Computed values

Compound	Symmetry	Case	experimental value	Theory	Remark	Result
W2MnB2	Cmmm	-	-	r2SCAN	-	max. atomic moment 2.81 μ_B; saturation magnetization 0.00 T; modulus of the electron spin polarization P(E_F) 0.0 %; energy of the lowest non-ferromagnetic order relative to the ferromagnetic state -27 meV per magnetic atom
YPd4AuAl2	I4/mmm	-	-	r2SCAN	-	bulk modulus 145 GPa
Tl3AsSe3	R3m	-	band gap 1.3 eV	HSE06	-	computed minimum direct band gap 1.02 eV
TaBe3	R-3m	-	density 8.345 g/cm³ (X-ray density)	r2SCAN	-	density 8.32 g/cm³; energy above the convex hull of competing phases -54 meV per atom; cohesive energy 5.10 eV atom⁻¹; total density of states (TDOS) at E_F 0.25 per eV per atom
Cs2RbInO3	C2/m	-	-	HSE06	-	computed bandgap 3.56 eV
SrCoIn5	P4/mmm	-	-	r2SCAN	-	E_f -0.20 eV atom⁻¹
Bi2Al5Se8Br5	P3m1	-	-	r2SCAN+D4	-	E_f -0.93 eV atom⁻¹
Rb2LiNiO4	I-4	-	-	r2SCAN	-	net spin moment 0.00 μ_B/atom
BaFe2O4	Ama2	-	BaFe2O4 (Cmc21): volume 15.47 Å³/atom (diffraction)	r2SCAN+U	-	V/N 16.3 Å³/atom
Cs2CoS2	Ibam	-	-	r2SCAN	-	max. atomic moment 2.28 μ_B; saturation magnetization 0.00 T; energy of the lowest non-ferromagnetic order relative to the ferromagnetic state -101 meV per magnetic atom
MoOTe	P4/nmm	-	-	r2SCAN+rVV10	-	net spin moment 0.00 μ_B/atom
Sr2Rh3Pd	R-3m	-	-	PBEsol	-	E_f -0.30 eV atom⁻¹
SmNi3Zn2	P6/mmm	-	-	PBE	-	V/N 15.2 Å³/atom
Te2O3F2	P-1	-	-	r2SCAN+rVV10	-	density 5.71 g/cm³; energy above the convex hull of competing phases -20 meV per atom; cohesive energy 3.76 eV atom⁻¹
LuAlO3	Imma	no spin	-	r2SCAN	-	computed bandgap 5.21 eV
BaAu2	P6/mmm	-	-	PBE	-	net spin moment 0.00 μ_B/atom
AuVO4	C2/c	-	-	r2SCAN	-	computed bandgap 0.97 eV
ThRu4Sb12	Im-3	-	-	r2SCAN	-	computed minimum direct band gap 0.81 eV
Li5Ni2SbO8	C2/m	-	-	r2SCAN+U	the magnetic order is undecided	max. atomic moment 1.03 μ_B; saturation magnetization 0.17 T; energy of the lowest non-ferromagnetic order relative to the ferromagnetic state 1 meV per magnetic atom
LiBeN	R3m	-	-	HSE06	-	computed bandgap 3.92 eV
Cs4PtCN2	Cm	-	-	r2SCAN	-	density 5.01 g/cm³; energy above the convex hull of competing phases 30 meV per atom; cohesive energy 3.56 eV atom⁻¹
LiMnF4	I41md	-	-	r2SCAN+U	-	E_f -2.94 eV atom⁻¹
Li2SiF6	P-31m	-	-	an optimally tuned hybrid (PBE-based)	-	computed E_g^dir − E_g (optimally tuned hybrid) 0.05 eV; tuned SR EXX fraction 47.2 %; spread Ω of the Wannier function used in the optimal tuning 0.53 Å²
TlBr	R3m	-	TlBr (Pm-3m): volume 31.52 Å³/atom (diffraction)	rev-vdW-DF2	-	V/N 40.7 Å³/atom